Calculated properties

| Formula | Space group | Case | Method | Remark | Work function [eV] | lab value |
|---|---|---|---|---|---|---|
| graphite (C) | P63/mmc | sheet, 3 layers | DFT-PBE | doubtful | 4.29 | C (graphene, P63/mmc): work function 4.34 eV (monolayer, film) |
| hexagonal ReB₂(101̄0) surface | P6₃/mmc, no. 194 | 7.5 Å thick film | DFT-PBE | - | 4.70 | - |